Task: estimate the r2SCAN meta-GGA result for Na₂H₃CO₄F in P2₁/m, monoclinic (-1% biaxial strain in the (010) plane).
Answer: electron effective mass m* 0.58 m_0

Q: What does DFT (PBE) give for HfZrTi₂Si₄ in Pm, monoclinic (+1% biaxial strain in the (001) plane, other dimensions held)?
A: The calculated band gap is 0.00 eV.

Task: estimate the PBE+D3 result for AgLaO₂ in R3̄m, rhombohedral (on the lattice of KLaO2).
Answer: calculated band gap 1.06 eV

Q: What does DFT (PBE) give for hexagonal LaCl₃ in P6₃/m, hexagonal?
A: The calculated band gap is 3.76 eV.
When it is measured, the optical gap is 6.53 eV (10 K, luminescence excitation spectrum).